First-principles data

BaCu2 (space group Fd-3m, No. 227); OFR2; computed band gap: 0.0 eV
ZnGa2GeN4 (space group I-42m); GW (G₀W₀@HSE06); computed band gap: 3.4 eV [lab value: ZnGa2GeN4 (alloy, P63mc): band gap 3.02 eV]
MgSr2Zn (space group Fm-3m, No. 225); HSE06; computed band gap: 0.0 eV
Ge4SF6 (space group R3, No. 146); HSE06+D3(BJ); computed band gap: 4.2 eV